First-principles data

BLYP run on LaScSi2 in #38 finished: calculated band gap Eg = 0.00 eV
AFQMC run on AsKNa2 in #71 finished: cohesive energy Ec = 1.991 eV per atom
rVV10 run on ordered WSe0.5STe0.5 in #8, uniaxially strained by +0.5% along [001] finished: softest optical mode frequency at q = 0 (negative if unstable) = 19.84 cm-1
MACE-MPA-0 (machine-learned potential) run on GeLaNO2 in #74 finished: bulk modulus = 158 GPa
HSE06 run on FeO3V in #161 finished: net magnetic moment μ = 1.40 Bohr magnetons per atom [observed: FeO3V (phase not stated): saturation moment per atom 0.03 μB (4.2 K, at 11 kG, weak net moment, vibrating coil magnetometer)]
r2SCAN run on HgP2Sr2 in #139 finished: harmonic mean of the directional hole effective masses = 0.414 mₑ
PBEsol run on half-Heusler ScAuSn in F-43m, at 2 GPa finished: volume per atom = 21.6 A^3/atom [observed: ScAuSn (F-43m) at ambient pressure: volume 22.04 Å³/atom (diffraction)]
rMS-RPBEl run on ScV4W in #216 finished: volume per atom = 15.2 A^3/atom
r2SCAN run on AgInTe2 in #115 finished: softest optical mode frequency at q = 0 (negative if unstable) = 30.66 cm-1
LDA run on C3Si5 in #121, uniaxially strained by +3% along [001] finished: calculated smallest direct gap = 0.353 eV
r2SCAN run on HfMnNiTi in #99 (remark: without LO-TO splitting) finished: highest Γ-point phonon frequency = 317 cm-1
HSE06 run on Rh2In2Sn in P-3m1, +1.5% biaxial strain in the (0001) plane (remark: without LO-TO splitting) finished: highest Γ-point phonon frequency = 198 cm-1
r2SCAN run on Ba2HfO4 in I4/mmm (remark: without LO-TO splitting) finished: highest Γ-point phonon frequency = 544 cm-1
PET-OMat-S (machine-learned potential) run on spinel S2Ti, sheared by +2.25% between the [110] and [001] axes (remark: without LO-TO splitting) finished: highest Γ-point phonon frequency = 359 cm-1
r2SCAN run on Hf2OS in #194 finished: volume per atom = 14.2 A^3/atom
rev-vdW-DF2 run on Al2MgTe4 in #166 finished: softest optical mode frequency at q = 0 (negative if unstable) = 29.13 cm-1, mean phonon thermal conductivity κph at a temperature of 300 K = 4.891 W/mK, in-plane (⊥ c) lattice thermal conductivity at room temperature = 6.870 W/mK, κL,c(300 K) = 0.932 W/mK, directionally averaged lattice thermal conductivity at room temperature without isotope scattering = 5.096 W/mK